Computed values

## 27R-SiC (No. 160), +2% biaxial strain in the (0001) plane
PET-MAD-S 1.6 (machine-learned potential) results
strain-induced change in total energy: 13.69 meV per atom
average of the two in-plane principal stresses (tension taken as positive): 10.27 GPa

## B3PAsSb (P3m1)
PBE results
direction-averaged hole mass m_h (harmonic mean): 0.268 m_0
VRH shear modulus G: 112.8 GPa
E_Hill: 258.6 GPa
elastic tensor component C11: 278.8 GPa
elastic tensor component C12: 47.10 GPa

## monoclinic ordered Ge0.3125Si0.6875 (No. 6), +0.5% biaxial strain in the (001) plane
r2SCAN results
theoretical energy gap: 0.68 eV

## monoclinic NiPO3 (No. 12)
rev-vdW-DF2 results
magnetic moment: 0.00 Bohr magnetons per atom

## B2 MgSc (No. 221)
r2SCAN results
calculated density: 2.469 g/cc
mean nearest-neighbour (NN) spacing: 3.116 Å
unit-cell edge length a: 3.598 Å
mean bond length between the Sc site and its 8 nearest neighbours: 3.116 Å
experimental value: a = 3.594 Å (CsCl type, in two-phase alloy with 31.7 at.% Sc)

## monoclinic Ta3BiN4O4 (No. 8)
rSCAN results
theoretical E_g^dir: 1.814 eV

## ZrGeSi2O8 (P3m1)
SCAN results
direction-averaged hole mass m_h (harmonic mean): 2.032 m_0

## L12 MnZn3 (No. 221), spins alternating (111) planes
PBE results
calculated density: 7.528 g/cc
mean nearest-neighbour (NN) spacing: 2.695 Å

## monoclinic Mg5ZnO6 (No. 10), -3.6% uniaxial strain along [001]
PBE results
mean atomic volume: 9.5 Å^3/atom

## tetragonal ordered Sr0.5Ca0.5ZrO3 (No. 123)
HSE06@PBE results
theoretical energy gap: 5.30 eV

## Al2SiO5 (C2/c)
rSCAN results
remark: doubtful: it includes the strain energy of another functional's geometry
ΔE relative to Pnma: 78.00 meV per atom

## tetragonal TiMoIr3Co3 (No. 115), +2% biaxial strain in the (001) plane
PBEsol results
density of states N(E) averaged over approximately E_F ± 0.2 eV: 0.743 states/eV per atom
strain-induced change in total energy: 14.68 meV per atom
average of the two in-plane principal stresses (tension taken as positive): 8.995 GPa

## monoclinic SnWO5 (No. 6), +0.8% biaxial strain in the (001) plane
PBEsol results
strain-induced change in total energy: 1.460 meV per atom
average of the two in-plane principal stresses (tension taken as positive): 2.126 GPa

## Tl2PbO3 (Cmcm)
PBEsol results
E_form: -0.66 eV per atom

## Sr2TiMoO6 (I4/m)
vdW-DF2 results
mean atomic volume: 13.2 Å^3/atom

## orthorhombic Cu3CoNi2P3 (No. 38), -1.5% biaxial strain in the (010) plane
PBE results
mean atomic volume: 11.7 Å^3/atom

## tetragonal SiS2 (No. 122), -0.8% biaxial strain in the (001) plane
r2SCAN results
theoretical energy gap: 3.48 eV

## orthorhombic Ga3BP3Sb (No. 25)
PBE results
remark: doubtful
density of states N(E) averaged over approximately E_F ± 0.2 eV: 0.071 states/eV per atom

## cubic Cs2GeF6 (No. 225)
PBEsol results
mean atomic volume: 19.9 Å^3/atom
experimental value: volume 20.18 Å³/atom (diffraction)

## spinel MnNi2O4
r2SCAN results
maximum local spin moment: 3.730 μ_B

## wurtzite SiGe (P63mc), -1.5% uniaxial strain along [11-20]
vdW-DF-C09 results
strain-induced change in total energy: 2.301 meV per atom
uniaxial stress (tension positive): -2.231 GPa

## trigonal KScMo2O8 (No. 164), at 1.5 GPa
PBE results
mean atomic volume: 17.4 Å^3/atom

## Li2MnF6 (P42/mnm), -0.8% biaxial strain in the (001) plane
PBEsol results
theoretical energy gap: 2.25 eV

## Co3Pd (Imm2), -3% uniaxial strain along [100]
PBEsol results
density of states N(E) averaged over approximately E_F ± 0.2 eV: 0.905 states/eV per atom
mean carrier speed at the Fermi energy: 3.342 10⁵ m/s
spin polarization near the Fermi level: -69.60 %
maximum local spin moment: 1.733 μ_B
strain-induced change in total energy: 11.37 meV per atom
uniaxial stress (tension positive): -10.71 GPa